Simulation summary

Al2ScBiO6 [I-42m]
functional: BLYP
calculated direct band gap: 2.818 eV

In5Cu2 [I4/mmm], at 2 gigapascals
functional: PET-OMat-S (machine-learned potential)
remark: doubtful: it relaxed to a cell whose proportions differ from the given one's by over 8%
average volume per atom: 21.0 Å3/atom

inverse perovskite InSm3N, +1.5% strain along the [001] axis, no transverse cell relaxation
functional: PBE
mean nearest-neighbor separation: 2.719 angstrom
shortest center-to-vertex distance in the In coordination polyhedron: 3.541 angstrom
maximum distance from In to its first-shell neighbors: 3.568 angstrom

ScYO3 [P3m1]
functional: B3LYP
calculated bandgap: 5.54 eV
lab value: ScYO3 (amorphous): band gap = 6.0 eV (film)

ordered YSc0.5In0.5N2 [R3m], ε_biax = -3% in the (0001) plane
functional: PBEsol
remark: doubtful
ε(0): 50.6

SnC3 [P-6m2]
functional: PBE+D3(BJ)
average volume per atom: 15.6 Å3/atom

ilmenite-type MgGeO3 [R-3], +0.75% uniaxial strain along [11-20]
functional: LDA
remark: doubtful
hole eff. mass (directional harmonic avg.): 1.964 m_e

CrCuF4 [I4_1md]
functional: r²SCAN
net spin moment: 0.50 μB per atom

Ir3Ti3GeSi2 [P-6], ε_biax = +2% in the (0001) plane
functional: PET-OMAD-S (machine-learned potential)
remark: doubtful
average volume per atom: 14.7 Å3/atom

PtSnS2Se2, freestanding sheet
functional: PBE
E_vac − E_CBM: 4.66 eV

Al3CuNiIr [Cmcm]
functional: PBEsol
remark: without LO-TO splitting
highest phonon wavenumber at q = 0 (without LO–TO splitting): 406 cm^-1

xifengite (Fe5Si3), ε_biax = -1% in the (0001) plane
functional: RPBE
electronic DOS in a window of about ±0.4 eV centered on the Fermi energy: 0.816 states/eV per atom
near-E_F spin polarization: -50.48 %
maximum local spin moment: 1.874 μB
lab value: unstrained Fe5Si3 (D8_8 (Mn5Si3 type), P63/mcm): ordered moment = 1.05 μB (for Fe, 0 K, 4d site)

SbGaAs2 [Pm]
functional: PBEsol
density: 5.291 g cm⁻³
mean nearest-neighbor separation: 2.520 angstrom
length of lattice vector a: 9.481 angstrom
length of lattice vector b: 3.946 angstrom
c lattice constant: 11.68 angstrom
β (conventional cell): 101.3 °

Os2KS6 [Fd-3m], at 8 gigapascals
functional: PBE
average volume per atom: 20.8 Å3/atom

PtRu [P-6m2], at 2 gigapascals
functional: AM05
electronic DOS in a window of about ±0.2 eV centered on the Fermi energy: 1.338 states/eV per atom
mean magnitude of the group velocity on the Fermi surface: 3.704 10⁵ m/s

MoGeSi [Cm]
functional: MACE-MPA-0 (machine-learned potential)
remark: without LO-TO splitting
highest phonon wavenumber at q = 0 (without LO–TO splitting): 363 cm^-1

Zn2PCl [P-4m2], constrained to the Ni2PCl lattice
functional: BLYP
remark: without LO-TO splitting
highest phonon wavenumber at q = 0 (without LO–TO splitting): 430 cm^-1

NbOCl3 [P42/mnm], -3.6% biaxial strain in the (001) plane
functional: rev-vdW-DF2
energy difference ΔE with respect to the unstrained lattice: 8.344 meV atom⁻¹
half-trace of the in-plane stress tensor (compression negative): -1.572 GPa

Al2ScGaO6 [R3], ε_biax = +1.6% in the (11-20) plane
functional: PBE
remark: doubtful
hole eff. mass (directional harmonic avg.): 1.701 m_e

SrSnO3 [Imma], +2.4% uniaxial strain along [100], other dimensions held
functional: AM05
calculated bandgap: 1.21 eV
lab value: unstrained SrSnO3 (Pnma): band gap = 3.93 eV

IrMn [Pm-3m]
functional: BLYP
remark: doubtful: it includes the strain energy of another functional's geometry
formation energy from the elements: -0.18 eV atom⁻¹

CrNbWN3 [R32]
functional: BLYP
net spin moment: 0.26 μB per atom

TiTaAl6 [Cmmm]
functional: EAM (force field)
average volume per atom: 16.8 Å3/atom

AgBiAsI [R3m]
functional: LDA
remark: doubtful
c44: 11.30 GPa
ν_H: 0.382
longitudinal sound velocity v_l (polycrystalline): 2.872 km/s
aggregate shear-wave velocity V_S: 1.255 km/s
Debye temperature Θ_D from the average sound velocity: 141.0 K

CuZnO2 [P3m1]
functional: PBEsol
bulk modulus: 147 GPa

La2NiO4 [Cmce]
functional: PBE
remark: not the ground state
net spin moment: 0.18 μB per atom

MgY2Se4 [P3m1], at 1.5 gigapascals
functional: PBE
calculated bandgap: 0.19 eV

NaCl-type LaAs
functional: PBE+D3(BJ)
average volume per atom: 28.7 Å3/atom
lab value: volume = 29.09 Å³/atom (diffraction)

ZnSrO2 [P3m1], at 0.5 gigapascals
functional: PBE
CBM effective mass: 0.25 m_e

Zn4CdMgO6 [P3m1], ε_[1-100] = +0.5%, uniaxial
functional: HSE06@PBE
calculated direct band gap: 1.795 eV

Zr2CO [P6_3/mmc]
functional: PBEsol
formation energy from the elements: -1.87 eV atom⁻¹

ordered Ga0.75Al0.25As [Amm2]
functional: GFN1-xTB (tight binding)
remark: without LO-TO splitting
highest phonon wavenumber at q = 0 (without LO–TO splitting): 317 cm^-1